First-principles data

When a neutral native gallium interstitial in SrAuZn₂Ga in I4mm (25-atom cell) is calculated with LDA, the average DOS within approximately ±0.4 eV of the Fermi level is 0.388 states/eV per atom. We ran HSE06 on a neutral antimony vacancy defect (site 2 of 6) in In₅AlSb₆ in P3m1 (36-atom cell) and found that its calculated electronic gap between occupied and empty levels is 0.000 eV. We ran DD-RSH-CAM on NbSe₂Br₂ in C2/m and found that its calculated max. energy gap near E_F is 2.158 eV and its calculated electronic gap between occupied and empty levels is 2.158 eV. We ran PBEsol on LaIrZn in P-62m and found that its average DOS within approximately ±0.4 eV of the Fermi level is 0.498 states/eV per atom. We ran r2SCAN on Na3SeH in Pm-3m and found that its B_0 is 30 GPa. We ran PBEsol on nitrogen on the oxygen site (site 4 of 4) in LiInW₂O₈ (lithium indium double tungstate) in C2/c (1 in 32) (remark: doubtful) and found that its calculated max. energy gap near E_F is 1.929 eV. We ran r2SCAN on CsCl-type barium monoselenide and found that its V/N is 31.5 Å^3/atom. Experimentally, BaSe (Fm-3m) has a volume of 35.94 Å³/atom (diffraction). We ran optB88-vdW on wolframite-type gallium orthotantalate (remark: doubtful: it includes the strain energy of another functional's geometry) and found that its formation enthalpy is -2.71 eV atom⁻¹. When Na₂LiPSe₄ in I4̄ is calculated with r2SCAN, the formation enthalpy is -0.90 eV atom⁻¹. When Se substituting for Te in CsRbTe in P4/nmm (1 in 8) is calculated with r²SCAN+D4, the substitutional energy is -0.09 eV. When sulfur on the oxygen site (next to 6 Ba) in Ba₃NiO₅ in I4/mcm (1 in 20) is calculated with r2SCAN, the average DOS within approximately ±0.4 eV of the Fermi level is 0.465 states/eV per atom, the spin polarization P close to the Fermi level is -53.36 %, the net μ_spin per cell is 16 Bohr magnetons and the maximum spin magnetic moment on a single atom is 1.993 Bohr magnetons. When bismuth on the antimony site in Ba₃NiSb₂O₉ in P3̄m1 (1 in 4) is calculated with PBEsol, the average DOS within approximately ±0.4 eV of the Fermi level is 0.187 states/eV per atom, the spin polarization P close to the Fermi level is -51.09 %, the net μ_spin per cell is 2.026 Bohr magnetons and the maximum spin magnetic moment on a single atom is 1.572 Bohr magnetons.